Calculated properties

HSE06 hybrid DFT predicts that LiVO3 in P21 has a calculated lowest direct bandgap of 3.42 eV. In experiments on LiVO3 (C2/c), the band gap is 3.1 eV (powder, 295 K, diffuse reflectance).
HSE06 hybrid DFT gives NaZnInWN4 in Pc a calculated lowest direct bandgap of 3.50 eV, a ρ of 6.51 g/cm3 and a signed distance to the hull of all other phases (positive above) of 18 meV/atom.